Crystal; Symmetry; Case; Method; Remark; Result; experimental value
RuO2 (ruthenium(IV) oxide); P4_2/mnm, No. 136; Sb dopant on a Ru site (Sb_Ru), 1 in 8; revPBE; -; density of states within about 0.4 eV of the Fermi level 0.579 states/eV per atom; -
InGaAsSb; R3m, No. 160; -; r2SCAN+rVV10; -; density of states within about 0.4 eV of the Fermi level 0.073 states/eV per atom; -
FePtPd2Ni4; Pmm2, No. 25; neutral Fe monovacancy (V_Fe), under -0.5% of biaxial strain in the (010) plane ({100} on the underlying tetragonal axes), 32-atom cell; DFT (PBEsol); -; "density of states within about 0.4 eV of the Fermi level 1.181 states/eV per atom; spin polarisation near the Fermi level -45.08 %; net spin moment of the cell 22.27 μB; largest spin moment on one atom 2.877 μB"; -
Ti2CN; R-3m, No. 166; O dopant on a N site (O_N), 1 in 7; DFT (PBEsol); -; density of states within about 0.4 eV of the Fermi level 0.324 states/eV per atom; -
BaPbSO6; F-43m; neutral S vacancy, 36-atom cell; DFT (PBE); doubtful: the average over energy may be far from the value at the Fermi level itself, and can even change the other way; density of states within about 0.4 eV of the Fermi level 0.708 states/eV per atom; -
RuNbO4; Cmmm, No. 65; -; PBE+U; -; "density of states within about 0.4 eV of the Fermi level 0.639 states/eV per atom; spin polarisation near the Fermi level -3.97 %; largest spin moment on one atom 0.067 μB"; -
delta-molybdenum mononitride; P6_3mc, No. 186; neutral N monovacancy (V_N) (site 2 of 2), 32-atom cell; r2SCAN meta-GGA; -; density of states within about 0.4 eV of the Fermi level 0.418 states/eV per atom; -
NbWMo2Te8; P-6m2, No. 187; -; rVV10; -; density of states within about 0.4 eV of the Fermi level 0.286 states/eV per atom; -
Ni; Im-3m; -; r2SCAN meta-GGA; -; "density of states within about 0.4 eV of the Fermi level 1.444 states/eV per atom; spin polarisation near the Fermi level -71.89 %; elastic constant C11 155.7 GPa; elastic constant C12 242.6 GPa; elastic constant C44 170.8 GPa; largest spin moment on one atom 0.633 μB"; Ni (Fm-3m): ordered moment = 0.62 μB (for Ni, neutron scattering)
VSiC2; P3m1; P substituting for C (next to 1 Si and 3 V), 25% P; rSCAN; -; "density of states within about 0.4 eV of the Fermi level 0.450 states/eV per atom; spin polarisation near the Fermi level 27.61 %; net spin moment of the cell 2.267 μB; largest spin moment on one atom 1.086 μB"; -
Sr2ZrRuO6; I4/m, No. 87; -; revTPSS; -; "density of states within about 0.4 eV of the Fermi level 0.257 states/eV per atom; spin polarisation near the Fermi level -79.78 %; largest spin moment on one atom 1.427 μB"; -
bcc molybdenum; -; W substitutional (W_Mo), 12.5% W; DFT-LDA; -; density of states within about 0.4 eV of the Fermi level 0.589 states/eV per atom; -
NiCuAl; P3m1, No. 156; neutral Ni antisite on the Al site (Ni_Al), 27-atom cell; DFT (PBEsol); doubtful: the average over energy may be far from the value at the Fermi level itself, and can even change the other way; density of states within about 0.4 eV of the Fermi level 0.617 states/eV per atom; -
TiSnTe4; P3m1, No. 156; Sb dopant on a Ti site (Sb_Ti), 1 in 4; PBE+D3(BJ); -; density of states within about 0.4 eV of the Fermi level 0.524 states/eV per atom; -
Hf5Ga3; P6_3/mcm, No. 193; neutral Hf monovacancy (V_Hf) (15-fold site), 32-atom cell; DFT (PBE); doubtful: the average over energy may be far from the value at the Fermi level itself, and can even change the other way; density of states within about 0.4 eV of the Fermi level 0.791 states/eV per atom; -
CoSnO3; R32; -; PW91; doubtful; "density of states within about 0.4 eV of the Fermi level 0.405 states/eV per atom; spin polarisation near the Fermi level -88.56 %"; -
In2Ga4P3Sb3; Pmm2; neutral Ga-on-Sb antisite (site 2 of 2), 24-atom cell; DFT (PBEsol); -; density of states within about 0.4 eV of the Fermi level 0.171 states/eV per atom; -
Hf5CP3N; Cm; -; DFT (PBE); -; "density of states within about 0.4 eV of the Fermi level 0.342 states/eV per atom; energy of mixing from Hf5CN4 and Hf5CP4 in the I4/m structure 121.9 meV/atom"; -
TaW2; Fmmm, No. 69; under -1.2% of biaxial strain in the (001) plane ({110} on the underlying cubic axes); DFT (PBE); -; density of states within about 0.4 eV of the Fermi level 0.492 states/eV per atom; -
HfMoZrTi2N5; Cm; -; DFT (PBEsol); -; density of states within about 0.4 eV of the Fermi level 0.401 states/eV per atom; -
MoRu5; P-6m2, No. 187; Co dopant on a Ru site (Co_Ru) (site 3 of 3), 20% Co; r2SCAN meta-GGA; -; "density of states within about 0.4 eV of the Fermi level 0.886 states/eV per atom; spin polarisation near the Fermi level -1.64 %; net spin moment of the cell 1.655 μB; largest spin moment on one atom 1.672 μB"; -
Zr4CN3; P4/mmm, No. 123; neutral Zr monovacancy (V_Zr) (site 2 of 3), under +2.4% of biaxial strain in the (001) plane, 32-atom cell; DFT (PBE); -; density of states within about 0.4 eV of the Fermi level 0.261 states/eV per atom; -
Si3C; R-3m, No. 166; P dopant on a Si site (P_Si) (next to 3 C), 16.7% P; BLYP; -; density of states within about 0.4 eV of the Fermi level 0.184 states/eV per atom; -
Ni3RuSi8; Pm-3m, No. 221; -; DFT (PBEsol); -; density of states within about 0.4 eV of the Fermi level 0.223 states/eV per atom; -
B2 CuZn; -; -; WC; -; density of states within about 0.4 eV of the Fermi level 0.244 states/eV per atom; -
MnFePdNi5; Amm2; -; DFT (PBE); -; "density of states within about 0.4 eV of the Fermi level 0.806 states/eV per atom; spin polarisation near the Fermi level -32.92 %; largest spin moment on one atom 3.452 μB"; -
CuIn2O4; Fd-3m, No. 227; neutral native In interstitial (In_i), 28-atom cell; r2SCAN meta-GGA; doubtful; "density of states within about 0.4 eV of the Fermi level 0.154 states/eV per atom; spin polarisation near the Fermi level -85.56 %"; -
WMo3Se2Te6; -; neutral W antisite on the Te site (W_Te) (site 5 of 6) in a sheet, 24-atom cell; vdW-DF-C09; -; density of states within about 0.4 eV of the Fermi level 0.328 states/eV per atom; -
PbSnTe2; Pmma, No. 51; -; DFT (PBE); -; density of states within about 0.4 eV of the Fermi level 0.125 states/eV per atom; -
TaWSi4; Cmmm, No. 65; neutral Si monovacancy (V_Si) (next to 5 Si, 3 Ta and 2 W), 36-atom cell; DFT (PBEsol); -; density of states within about 0.4 eV of the Fermi level 0.337 states/eV per atom; -
Au2CuSn3; P-3m1; Sb substituting for Sn (site 1 of 3), 16.7% Sb; rSCAN; -; density of states within about 0.4 eV of the Fermi level 0.364 states/eV per atom; -
face-centered cubic lithium metal; -; -; DFT (PBE); -; "density of states within about 0.4 eV of the Fermi level 0.497 states/eV per atom; shear modulus (Hill average) 5.79 GPa; Young's modulus (Hill average) 15.27 GPa; elastic constant C11 16.31 GPa; elastic constant C12 12.78 GPa; elastic constant C44 12.10 GPa"; "Li (Im-3m): Young's modulus = 12 GPa; Li (bcc, Im-3m): shear modulus = 4.3 GPa"